DFT results

Q: What does GGA-PBEsol give for Cd7S4Se3 (No. 160)?
A: The computed Eg is 0.59 eV.

Q: What does HSE give for MgCdRh2Ge (Cm)?
A: The computed Eg is 0.00 eV.

Q: What does HSE give for LiZn2AlSe4 (No. 82) (remark: doubtful: it includes the strain energy of another functional's geometry)?
A: The formation energy from the elements is -1.04 eV atom⁻¹.

Q: What does HISS give for SnSeTe (P-3m1) (+3% biaxial strain in the (0001) plane)?
A: The computed Eg is 0.00 eV.

Q: What does rVV10 give for BiPTe2IBr (No. 6)?
A: The volume is 33.8 Å³/atom.

Task: estimate the LC-ωPBE result for Cd3ZnS3Te (R3m).
Answer: c33 111.1 GPa, c44 19.53 GPa, Voigt-Reuss-Hill Poisson ratio ν_VRH 0.351, longitudinal sound speed in the polycrystalline material 4.317 km s⁻¹, shear sound speed (polycrystalline) 2.069 km s⁻¹ and Debye temperature ΘD from the average sound velocity 236.7 K

Q: What does DFT-LDA give for ScCuS2 (No. 156)?
A: The volume is 17.0 Å³/atom.
Experimentally, ScCuS2 (P3m1) has a volume of 18.40 Å³/atom (diffraction).

Task: estimate the optPBE-vdW result for Li2AuCu3 (No. 123).
Answer: volume 13.9 Å³/atom